First-principles data

Q: What does LDA give for Pt2ScZn [I4/mmm, No. 139] (remark: without LO-TO splitting)?
A: The highest optical phonon frequency at Γ is 282 cm^-1.

Task: estimate the r²SCAN result for CCrNZr [R3m, No. 160] (remark: not the ground state; without LO-TO splitting).
Answer: highest optical phonon frequency at Γ 648 cm^-1

Q: What does CHGNet 0.3.0 (machine-learned potential) give for Ba2AuIn3 [Cm] (+3% biaxial strain in the (001) plane, other dimensions held) (remark: without LO-TO splitting)?
A: The highest optical phonon frequency at Γ is 65 cm^-1.

Task: estimate the PBEsol result for Au2NiZn [P4mm, No. 99] (remark: without LO-TO splitting).
Answer: highest optical phonon frequency at Γ 224 cm^-1

Task: estimate the HSE06 result for potassium hydrogen sulfide [P21/m, No. 11] (remark: without LO-TO splitting).
Answer: highest optical phonon frequency at Γ 2678 cm^-1

Task: estimate the r²SCAN result for Al5AsSb4 [R3m] (-1.6% biaxial strain in the (0001) plane) (remark: without LO-TO splitting).
Answer: highest optical phonon frequency at Γ 366 cm^-1

Q: What does PBEsol give for Ca2AuGa3 [Cm] (-1.6% uniaxial strain along [001]) (remark: without LO-TO splitting)?
A: The highest optical phonon frequency at Γ is 220 cm^-1.

Q: What does PBEsol give for AsBiSeZn [R3m, No. 160] (at the lattice parameters of ZnInAsSe) (remark: without LO-TO splitting)?
A: The highest optical phonon frequency at Γ is 235 cm^-1.

As measured, unstrained ZnSe (zinc blende, F-43m) has a highest zone-centre phonon of 205 cm⁻¹ (powder, 300 K, Raman scattering).
Q: What does PBEsol give for wurtzite zinc(II) selenide [P63mc, No. 186] (-1.5% isotropic strain within the (10-10) plane) (remark: without LO-TO splitting)?
A: The highest optical phonon frequency at Γ is 225 cm^-1.

Task: estimate the PET-OMAD-S (machine-learned potential) result for WNi4 [I4/m] (+2.4% uniaxial strain along [110]) (remark: without LO-TO splitting).
Answer: highest optical phonon frequency at Γ 257 cm^-1

Q: What does PBEsol give for Cl2Rb [I4/mmm, No. 139] (remark: without LO-TO splitting)?
A: The highest optical phonon frequency at Γ is 359 cm^-1.

In experiments on Co2MnGa (Fm-3m), the highest zone-centre phonon is 260 cm⁻¹ (film, room-temperature infrared reflectance and transmittance).
Q: What does HSE06 give for Heusler Co2MnGa [Fm-3m] (+4.5% uniaxial strain along [111]) (remark: doubtful; without LO-TO splitting)?
A: The highest optical phonon frequency at Γ is 252 cm^-1.

Task: estimate the SOGGA result for AsGa3InSb3 [Pmm2, No. 25] (remark: without LO-TO splitting).
Answer: highest optical phonon frequency at Γ 240 cm^-1

Q: What does GAM give for CuHfNiRh [Pmmm, No. 47] (-1.6% isotropic strain within the (001) plane) (remark: without LO-TO splitting)?
A: The highest optical phonon frequency at Γ is 245 cm^-1.

Task: estimate the GFN1-xTB (tight binding) result for Pb3Se3SnTe [R3m, No. 160] (-3% isotropic strain within the (0001) plane) (remark: without LO-TO splitting).
Answer: highest optical phonon frequency at Γ 206 cm^-1

Q: What does HSE06 give for L12 FePd3 (remark: without LO-TO splitting)?
A: The highest optical phonon frequency at Γ is 220 cm^-1.

Q: What does r²SCAN+D3(BJ) give for AuC2N3 [Cmcm, No. 63] (+1.2% isotropic strain within the (001) plane) (remark: without LO-TO splitting)?
A: The highest optical phonon frequency at Γ is 2434 cm^-1.

Task: estimate the r²SCAN result for Al5Hf [Cmmm, No. 65] (remark: without LO-TO splitting).
Answer: highest optical phonon frequency at Γ 330 cm^-1

Task: estimate the PET-OMat-S (machine-learned potential) result for AlRu2Sc2 [Immm, No. 71] (+1.6% isotropic strain within the (001) plane) (remark: without LO-TO splitting).
Answer: highest optical phonon frequency at Γ 351 cm^-1

Q: What does PET-OMat-S (machine-learned potential) give for Ga3GdO6 [R3, No. 146] (uniaxial strain ∥ [0001]: -1.2%) (remark: without LO-TO splitting)?
A: The highest optical phonon frequency at Γ is 638 cm^-1.

Task: estimate the r²SCAN result for AsAuSi [R3m, No. 160] (uniaxial strain ∥ [11-20]: -3%) (remark: without LO-TO splitting).
Answer: highest optical phonon frequency at Γ 491 cm^-1

Q: What does LDA give for LaSiZn [P-6m2, No. 187] (+2% isotropic strain within the (0001) plane) (remark: without LO-TO splitting)?
A: The highest optical phonon frequency at Γ is 303 cm^-1.

Task: estimate the rVV10 result for ordered Tl2S0.5Se0.5 [C2/m, No. 12] (remark: without LO-TO splitting).
Answer: highest optical phonon frequency at Γ 168 cm^-1

Q: What does PBEsol give for Ca2Ru [Fm-3m] (remark: without LO-TO splitting)?
A: The highest optical phonon frequency at Γ is 194 cm^-1.

Task: estimate the r²SCAN result for Li2MgSnSe4 [P2/m] (remark: without LO-TO splitting).
Answer: highest optical phonon frequency at Γ 307 cm^-1

Q: What does PET-MAD-S 1.6+D3(BJ) (machine-learned potential) give for At2Cd [R-3m, No. 166] (pressure: 1 GPa) (remark: without LO-TO splitting)?
A: The highest optical phonon frequency at Γ is 132 cm^-1.

Task: estimate the MEAM (force field) result for Al2Pd [Fm-3m, No. 225] (+3.6% isotropic strain within the (001) plane) (remark: without LO-TO splitting).
Answer: highest optical phonon frequency at Γ 359 cm^-1

Q: What does MACE-MPA-0 (machine-learned potential) give for Sr2Pd3Ge [R-3m] (remark: without LO-TO splitting)?
A: The highest optical phonon frequency at Γ is 175 cm^-1.

Q: What does r²SCAN+D3(BJ) give for ordered PtS1.25Se0.75 [Pm, No. 6] (remark: without LO-TO splitting)?
A: The highest optical phonon frequency at Γ is 344 cm^-1.

Q: What does MACE-MPA-0+D3(BJ) (machine-learned potential) give for S3Se3TiZr2 [P3m1, No. 156] (remark: without LO-TO splitting)?
A: The highest optical phonon frequency at Γ is 317 cm^-1.

Task: estimate the r²SCAN result for CuHg2GaTe4 [Cm] (on the lattice of CuHg2InTe4) (remark: without LO-TO splitting).
Answer: highest optical phonon frequency at Γ 182 cm^-1

Task: estimate the PBEsol result for Ga3La2Ni [Pmm2, No. 25] (remark: without LO-TO splitting).
Answer: highest optical phonon frequency at Γ 214 cm^-1